DFT results

LaNiSi3 (space group I4mm) / r2SCAN / volumetric mass density 5.52 g/cc / energy above the lowest-energy combination of other phases 1 meV/atom / energy of cohesion 5.18 eV/atom / total density of states (TDOS) at EF 0.21 per eV per atom
CoAlSb2Se6 (space group Pmc21, no. 26) / r2SCAN+rVV10 / volumetric mass density 5.85 g/cc / energy above the lowest-energy combination of other phases 26 meV/atom / energy of cohesion 3.51 eV/atom
cesium tetrachlorogallate (CsGaCl4) (space group P4/nbm, no. 125) / PBE / volumetric mass density 1.89 g/cc / energy above the lowest-energy combination of other phases 21 meV/atom / energy of cohesion 3.07 eV/atom
Cs2AgCrCl6 (space group P-3m1) / r2SCAN+U / formation enthalpy -1.66 eV/atom
InBiPo3 (space group R3m, no. 160) / r2SCAN+rVV10 / formation enthalpy -0.18 eV/atom
KMg4Ge2Sb (space group P4/mmm) / r2SCAN / formation enthalpy -0.36 eV/atom
BaCa2Br6 (space group C2/c) / r2SCAN+rVV10 / mean atomic volume 33.8 Å³ per atom
LaCuO3 (space group Pm-3m) / r2SCAN / mean atomic volume 11.3 Å³ per atom [observed: LaCuO3 (P4/mmm): volume 11.59 Å³/atom (diffraction)]